Calculated properties

AlBSb2 (#160), silicon-for-boron substitution, 1 of 7 replaced
functional: r2SCAN meta-GGA
lattice constant a: 4.092 Å
lattice constant c: 20.32 Å
mean distance from the doped site to its 4 nearest neighbours: 2.693 Å
change in volume per atom: 3.048 %

Cs2AgBiF6 (#225), zinc-for-silver substitution, 1 of 4 replaced
functional: DFT (PBEsol)
lattice constant a: 9.285 Å
mean distance from the doped site to its 6 nearest neighbours: 2.323 Å
change in volume per atom: -1.067 %

monoclinic hafnium(IV) oxide, nitrogen-for-oxygen substitution (3-fold site), N doping level: 6.25%
functional: DFT (PBEsol)
lattice constant a: 5.102 Å
lattice constant b: 5.165 Å
lattice constant c: 5.238 Å
mean distance from the doped site to its 3 nearest neighbours: 2.108 Å
change in volume per atom: 0.448 %

La2Ti2SiO9 (C2/m)
functional: DFT (PBEsol)
lattice constant a: 16.95 Å
lattice constant b: 5.720 Å
lattice constant c: 7.604 Å
experiment: a = 17.029, b = 5.742, c = 7.631 Å (diffraction structure determination, on the paper's own axes)

ordered Sn0.625Si0.375 (#215)
functional: DFT (PBEsol)
lattice constant a: 6.128 Å

Ag (Fm-3m), Au substituting for Ag, 1 in 27
functional: DFT (PBEsol)
lattice constant a: 4.054 Å
mean distance from the doped site to its 12 nearest neighbours: 2.870 Å
change in volume per atom: 0.104 %

ilmenite-type ZnSiO3 (R-3)
functional: DFT (PBE)
lattice constant a: 4.804 Å
lattice constant c: 14.00 Å
experiment: a = 4.746, c = 13.757 Å (ilmenite)

lithium tetraselenophosphate (#121), zinc-for-lithium substitution (site 2 of 2), 1 of 12 replaced
functional: DFT (PBE)
lattice constant a: 5.922 Å
lattice constant c: 10.79 Å
mean distance from the doped site to its 4 nearest neighbours: 2.489 Å
change in volume per atom: 0.081 %

SbPO5 (#15), fluorine-for-oxygen substitution (site 3 of 3), 1 of 20 replaced
functional: DFT-LDA
lattice constant a: 6.794 Å
lattice constant b: 8.219 Å
lattice constant c: 7.060 Å
mean distance from the doped site to its nearest neighbour: 1.576 Å
change in volume per atom: 3.537 %

Cd2ZnS2Te (#1)
functional: DFT (PBEsol)
lattice constant a: 4.174 Å
lattice constant b: 7.932 Å
lattice constant c: 9.961 Å
density: 5.217 g/cm³
mean distance to the nearest neighbour: 2.480 Å
mean distance from S to its 4 nearest neighbours: 2.479 Å

FeSi-type AuBe, indium-for-gold substitution, In doping level: 12.5%
functional: DFT (PBEsol)
lattice constant a: 4.702 Å
mean distance from the doped site to its 7 nearest neighbours: 2.728 Å
change in volume per atom: 2.865 %

NaCrSe2 (#166), platinum-for-chromium substitution, Pt doping level: 14.3%
functional: DFT (PBEsol)
lattice constant a: 3.730 Å
lattice constant c: 20.25 Å
mean distance from the doped site to its 6 nearest neighbours: 2.544 Å
change in volume per atom: 0.841 %